Computed values

Task: estimate the PBEsol result for CoNi2Cu [C2/m] ((001) biaxial strain, ε = -2%).
Answer: atomic volume 10.4 Å³ per atom

Q: What does PET-OMat-S (machine-learned potential) give for monoclinic Cr3Se4 (-0.8% strain applied along the [010] axis)?
A: The atomic volume is 20.0 Å³ per atom.

Q: What does PBE give for MgZn3O4 [I-42m] (+1.5% biaxial strain in the (001) plane)?
A: The atomic volume is 12.4 Å³ per atom.

Task: estimate the PET-MAD-S 1.6+D3(BJ) (machine-learned potential) result for AlBN2 [Imm2].
Answer: atomic volume 9.9 Å³ per atom

Task: estimate the PW91 result for palladium monosilicide [P2_13].
Answer: atomic volume 14.7 Å³ per atom
When PdSi (Pnma) is measured, the volume is 14.65 Å³/atom (diffraction).

Task: estimate the PET-MAD-S 1.6 (machine-learned potential) result for wurtzite zinc monoxide [P6_3mc] (-2% strain applied along the [11-20] axis).
Answer: atomic volume 11.7 Å³ per atom
Measurements on unstrained ZnO (P63mc) find a volume of 11.90 Å³/atom (293 K, diffraction).

Q: What does PBE give for Cs4PbCl6 [R-3c] ((11-20) biaxial strain, ε = -0.8%)?
A: The atomic volume is 39.7 Å³ per atom.

Q: What does EAM (force field) give for CoNiCuAl3 [Cmcm] (under 6 GPa pressure)?
A: The atomic volume is 12.7 Å³ per atom.

Task: estimate the PBE result for Ge5Si9 [R3m] (-1.5% biaxial strain in the (10-10) plane).
Answer: atomic volume 21.0 Å³ per atom

Task: estimate the PBEsol result for Zr8C3N5 [C2/m] (ordered, space group C2/m, 29% unlike pairs).
Answer: atomic volume 12.2 Å³ per atom

Task: estimate the PBEsol result for Sr2HfNbO6 [I4/m].
Answer: atomic volume 13.2 Å³ per atom

Q: What does PBE give for hexagonal Mg2Ni [P6_222] (under 20 GPa pressure)?
A: The atomic volume is 14.0 Å³ per atom.
Experimentally, Mg2Ni (P6222) at ambient pressure has a volume of 17.25 Å³/atom (diffraction).

Q: What does PBE give for Li2TaVO6 [R3]?
A: The atomic volume is 10.3 Å³ per atom.

Task: estimate the PET-OMat-S (machine-learned potential) result for TaNb3N4 [C2] (C2 order with 50% unlike pairs).
Answer: atomic volume 11.1 Å³ per atom

Q: What does MACE-MPA-0 (machine-learned potential) give for scandium orthotantalate [Cmc2_1] (under 10 GPa pressure)?
A: The atomic volume is 12.1 Å³ per atom.

Q: What does MACE-MPA-0 (machine-learned potential) give for MoCrO6 [Amm2] ((001) biaxial strain, ε = +1.5%)?
A: The atomic volume is 15.9 Å³ per atom.

Task: estimate the MACE-MPA-0 (machine-learned potential) result for TiSnSi2O8 [P3] (P3 order with 88% unlike pairs).
Answer: atomic volume 19.9 Å³ per atom

Q: What does LDA give for ZrTiSi2 [Pmm2] (under 10 GPa pressure)?
A: The atomic volume is 14.5 Å³ per atom.

Q: What does SevenNet-l3i5 (machine-learned potential) give for Sn2N2S [Immm]?
A: The atomic volume is 17.5 Å³ per atom.

Q: What does LDA give for B2 RuGa [Pm-3m]?
A: The atomic volume is 13.1 Å³ per atom.
In the lab, it shows a volume of 13.64 Å³/atom (diffraction).

Q: What does PET-OMat-S (machine-learned potential) give for SrTi2GeO6 [P4/mmm] (under 6 GPa pressure)?
A: The atomic volume is 11.6 Å³ per atom.

Task: estimate the PBEsol result for PbCdSSe [P3m1].
Answer: atomic volume 24.5 Å³ per atom

Task: estimate the PBE result for Sr2BiNbO6 [P4/mmm].
Answer: atomic volume 15.5 Å³ per atom

Q: What does PBEsol give for CrAl2N3 [Pmmn] (remark: not the ground state)?
A: The atomic volume is 8.4 Å³ per atom.